{"compound": "RuCeC₂", "space_group": "Cmcm", "method": "PBEsol, at 300 K with vibrations", "volume at 300 K with vibrations by PBEsol [Å³ per atom]": 13.13}
{"compound": "Sr2Si5N8", "space_group": "Pmn21", "method": "r2SCAN meta-GGA", "theoretical least direct gap [eV]": 3.76, "experiment": "band gap = 4.68 eV (orthorhombic, powder, diffuse reflection spectroscopy)"}